Computed values

* TiNiGeSi (Pmn2$_{1}$, orthorhombic): revPBE theoretical band gap 0.00 eV
* HgZnTe2 (P3m1): HSE03 (remark: doubtful: differences from other cells or methods may come from unequal k-meshes, smearings or other settings) theoretical smallest direct gap 0.668 eV
* TaNbO$_{5}$ (P2/m, monoclinic), +1.2% equibiaxial strain in (001): HSE06@PBE theoretical band gap 4.53 eV
* ZrMoN$_{2}$ (R$\bar{3}$m, rhombohedral): DFT-PBE energy of formation -0.94 eV/atom
* Na$_{2}$ZnSe$_{2}$ (P2$_{1}$/c, monoclinic): HSE06@PBE theoretical smallest direct gap 2.565 eV; vs experiment: Na2ZnSe2 (Ibam): band gap 2.9 eV (powder, diffuse reflectance)
* Ga3N2Sb (P3m1), +2.25% biaxial strain in the (0001) plane: DFT (LDA) (remark: doubtful: the k-mesh, or the interpolation on it, may be too coarse) density of states within about 0.2 eV of the Fermi level 0.187 states/eV per atom
* WHf3O8 (Cmmm): RPBE (remark: doubtful: the average over energy may be far from the value at the Fermi level itself, and can even change the other way) density of states within about 0.4 eV of the Fermi level 0.529 states/eV per atom
* LiNbO$_{3}$ (C2/m, monoclinic), -0.5% equibiaxial strain in (001): DFT-PBEsol longest distance from O to its first shell of neighbours 2.071 Å, strain normal to the (001) plane -0.161 %
* Ti$_{3}$PtSi$_{4}$ (Pm, monoclinic): DFT-PBEsol energy of formation -0.66 eV/atom
* MoSTe (R3m, rhombohedral), -3% equibiaxial strain in (0001): PBE+D3(BJ) theoretical band gap 0.48 eV
* KTlCr$_{2}$F$_{6}$ (Fm$\bar{3}$m, cubic): DFT-r2SCAN net moment 0.80 μB/atom
* ZrNbN$_{2}$ (P$\bar{6}$m2, hexagonal), +2.4% strain applied along the [11$\bar{2}$0] axis: SCAN theoretical band gap 0.00 eV